{"compound": "Ni-Cu-Ga-Al compound NiCuGaAl", "space_group": "F-43m", "method": "DFT (PBEsol)", "electrical resistivity at 300 K [μΩ·cm]": 7.6}
{"compound": "molybdenum vanadium copper germanide (MoVCu2Ge4)", "space_group": "P4mm", "method": "OFR2", "average DOS within approximately ±0.2 eV of the Fermi level [states/eV per atom]": 0.419}
{"compound": "Cd4ZnSe2Te3", "space_group": "R3m", "method": "Stillinger-Weber (force field)", "K0 [GPa]": 49}
{"compound": "Ba-Rh-Sn compound BaRh2Sn", "space_group": "R-3m", "system": "-0.75% uniaxial strain along [0001]", "method": "TM", "average DOS within approximately ±0.2 eV of the Fermi level [states/eV per atom]": 0.719, "average electron speed at the Fermi level [10⁵ m/s]": 4.226}
{"compound": "Ni-Au-In compound Ni3AuIn8", "space_group": "Pm-3m", "method": "PET-OMAD-S (machine-learned potential)", "isotropic shear modulus μ (Hill approximation) [GPa]": 33.25, "VRH-averaged elastic modulus E [GPa]": 88.49, "highest Gamma-point phonon wavenumber of the calculated cell [cm⁻¹]": 194.2, "excess enthalpy over a mechanical mixture of Fm-3m AuIn2 and Fm-3m NiIn2 [meV/atom]": 2.969, "Poisson's ratio (Voigt–Reuss–Hill average)": 0.331, "aggregate compressional wave velocity VP [km/s]": 3.850}
{"compound": "CuPt-ordered GaAlAs2", "space_group": "R3m", "system": "at 1 GPa", "method": "r2SCAN meta-GGA", "theoretical lowest direct band-gap energy E_dir [eV]": 1.406}
{"compound": "aluminum zirconium oxide (Al2ZrO5)", "space_group": "Cmcm", "method": "r2SCAN meta-GGA", "lattice parameter a [Å]": 3.633, "unit-cell parameter b [Å]": 9.535, "lattice parameter c [Å]": 10.30, "density ρ [g/cm^3]": 4.193, "mean NN distance [Å]": 1.883, "minimum first-shell distance around O [Å]": 1.816}
{"compound": "HfMoS3Te", "space_group": "P3m1", "system": "at 1 GPa", "method": "DFT-LDA", "average DOS within approximately ±0.2 eV of the Fermi level [states/eV per atom]": 0.630}
{"compound": "ZrSi2", "space_group": "Cmcm", "system": "-3% biaxial strain in the (001) plane", "experiment": "unstrained ZrSi2 (Cmcm): volume = 16.79 Å³/atom (diffraction)", "method": "PET-OMat-S (machine-learned potential)", "volume per atom [Å³ per atom]": 16.2}
{"compound": "francium sodium gallium fluoride (Fr2NaGaF6)", "space_group": "Fm-3m", "method": "r²SCAN+D4+SOC", "remark": "doubtful", "hole conductivity effective mass (directional harmonic mean) [m_e]": 1.601}
{"compound": "zirconium nitride (Zr3N)", "space_group": "P6_322", "method": "r2SCAN meta-GGA", "average DOS within approximately ±0.2 eV of the Fermi level [states/eV per atom]": 0.525}
{"compound": "Hf-Ti-Ir compound HfTi3Ir4", "space_group": "Imm2", "method": "PET-OMat-S (machine-learned potential)", "formation energy [eV/atom]": -0.86}
{"compound": "vanadium iridium carbide (V2IrC)", "space_group": "R3m", "method": "PET-OMat-S (machine-learned potential)", "isotropic shear modulus μ (Hill approximation) [GPa]": 136.0, "VRH-averaged elastic modulus E [GPa]": 347.5, "C11 [GPa]": 453.6, "C12 [GPa]": 136.3, "C13 [GPa]": 168.7, "C33 [GPa]": 495.6}
{"compound": "La2Y2TeSe3At4", "space_group": "Cm", "method": "optB86b-vdW", "remark": "doubtful: it includes the strain energy of another functional's geometry", "excess enthalpy over a mechanical mixture of Cm La4TeSe3At4 and Cm Y4TeSe3At4 [meV/atom]": 9.942}
{"compound": "InGa5Sb6", "space_group": "P3m1", "method": "PET-OMAD-S (machine-learned potential)", "remark": "without LO-TO splitting", "top zone-centre optical mode [cm⁻¹]": 212}
{"compound": "BaCaCdAg", "space_group": "Amm2", "method": "r2SCAN meta-GGA", "volume per atom [Å³ per atom]": 33.9}